DFT results

Crystal	Space group	Case	expt.	Method	Result
B4N3P	#8	+1.5% (001) biaxial strain	-	GFN1-xTB (tight binding)	hole conductivity effective mass (directional harmonic mean) 0.554 m₀; ΔE vs. the undeformed cell 6.510 meV atom⁻¹; average in-plane normal stress (+ tensile, − compressive) 9.197 GPa
Ag2Hg	#191	-	-	PBE+D3(BJ)	formation energy 0.09 eV per atom
CoPt3Cu2	#156	-3% (11-20) biaxial strain	-	revPBE	near-Fermi-level density of states (DOS, window half-width ≈ 0.2 eV) 0.734 states/eV per atom; spin polarization ratio near the Fermi energy -40.63 %; highest spin moment of any atom 1.832 Bohr magnetons
HfZrO4	#115	-	-	rev-vdW-DF2	average electron effective mass 0.89 m₀
CoNiAu2Sn4	#12	-	-	WC	lowest q = 0 optical phonon frequency ν_opt (minus sign if imaginary) 54.90 cm^-1
HfGeSi2O8	#44	P = 10 GPa	-	PBEsol	hole conductivity effective mass (directional harmonic mean) 1.499 m₀
tetradymite-type Sb2SeTe2	R-3m	+1.6% biaxial strain in the (0001) plane	unstrained Sb2SeTe2 (R-3m): volume = 30.32 Å³/atom (302 K, diffraction)	PBE+D3(BJ)	volume per atom 30.1 Å³/atom
Ce2RuAlO6	#87	-	-	PBE	magnetic moment 0.10 μ_B/atom